Simulation summary

At the PBEsol level, Co$_3$Ag$_2$Cu [P3m1, No. 156] shows a magnetic moment of 0.84 μB/atom.

At the PBE level, K5CoP2 [P63/mmc] shows a magnetic moment of 0.25 μB/atom.

At the r2SCAN level, LiLa$_4$MnO$_8$ [Cmmm, No. 65] shows a magnetic moment of 0.00 μB/atom.

According to LAK, CoPdCu [P-3m1] has a magnetic moment of 0.71 μB/atom.

At the PBE+U level, CdCoTi2O6 [Pmc21] shows a magnetic moment of 0.30 μB/atom.

According to PBE, Fe$_2$Mn$_3$Ni$_3$ [P$\bar{4}$m2, No. 115] (fixed Fe$_2$Pt$_3$Ni$_3$ cell) has a magnetic moment of 2.25 μB/atom.

According to PBE, FeCoPtNi [Pmmm, No. 47] ((001) biaxial strain, ε = -0.75%) has a magnetic moment of 1.42 μB/atom. When unstrained Fe0.25Co0.25Ni0.25Pt0.25 (alloy, Fm-3m) is measured, the saturation moment per atom is 1.464 μB (magnetization isotherm at 50 K).

According to RPBE, Sr2HfRuO6 [I4/m, no. 87] (+1% biaxial strain in the (100) plane) has a magnetic moment of 0.20 μB/atom.

According to r2SCAN, IrCo2Ni [P4/mmm] (remark: not the ground state) has a magnetic moment of 1.33 μB/atom.

According to PBE+U, BaNiC$_2$O$_6$ [C2/m, No. 12] has a magnetic moment of 0.00 μB/atom.

According to r2SCAN, Rb$_2$CoGe$_2$O$_6$ [C222$_1$, No. 20] has a magnetic moment of 0.27 μB/atom.

According to PBE+D3(BJ), VMoSe$_3$S [P3m1, No. 156] has a magnetic moment of 0.15 μB/atom.

At the PBE level, antiperovskite Mn$_3$AlC (fixed Mn$_3$GaC cell) shows a magnetic moment of 0.79 μB/atom. As measured, unstrained Mn3AlC (cubic perovskite, Pm-3m) has a saturation moment per atom of 0.75 μB.

According to PBEsol, HfFe$_6$Si$_6$ [P6/mmm, No. 191] (remark: not the ground state) has a magnetic moment of 0.55 μB/atom.

According to LDA, ScMn2SbO6 [R3] (remark: not the ground state) has a magnetic moment of 1.00 μB/atom.

At the r2SCAN level, Ba3IrMn2O9 [R-3m] shows a magnetic moment of 0.58 μB/atom.